Calculated properties

compound, symmetry, system, functional, remark, volume per atom [A^3/atom], experiment
HfNiSi₂, P4/mmm, -, PBE, -, 14.4, -
SnGe₂Si₃N₈, Pm, under biaxial strain of +1.2% in the (001) plane, PBEsol, -, 12.1, -
Hg5SSe4, R3m, +2% uniaxial strain along [0001], Stillinger-Weber (force field), -, 27.7, -
WMoSTe₃, P3m1, under biaxial strain of +2% in the (0001) plane, rev-vdW-DF2, -, 24.0, -
4H-Ag, P6₃/mmc, +0.75% [1-100] uniaxial strain, MACE-MPA-0 (machine-learned potential), -, 18.1, unstrained Ag (P63/mmc): volume 18.04 Å³/atom (diffraction)
YbTiWO₆, P4mm, -, r2SCAN, -, 12.7, -
SbGa₂As₃, Imm2, -, LDA, doubtful: it relaxed to a cell whose proportions differ from the given one's by over 8%, 23.4, -
Ga₂AlN₃, P3m1, -, MACE-MPA-0+D3(BJ) (machine-learned potential), -, 11.1, -
CoFe, Imma, -, MEAM (force field), doubtful: it relaxed to a cell whose proportions differ from the given one's by over 8%, 11.6, CoFe (Pm-3m): volume 11.66 Å³/atom (diffraction)
perovskite-type Mn4C, Pm-3m, -, PET-OMat-S (machine-learned potential), -, 10.8, -
Ba₂TiSnO₆, P4/mmm, under 6 GPa pressure, SevenNet-l3i5 (machine-learned potential), -, 13.4, -
Ta₅TiC₆, Cmmm, -, PET-MAD-S 1.6 (machine-learned potential), -, 11.0, -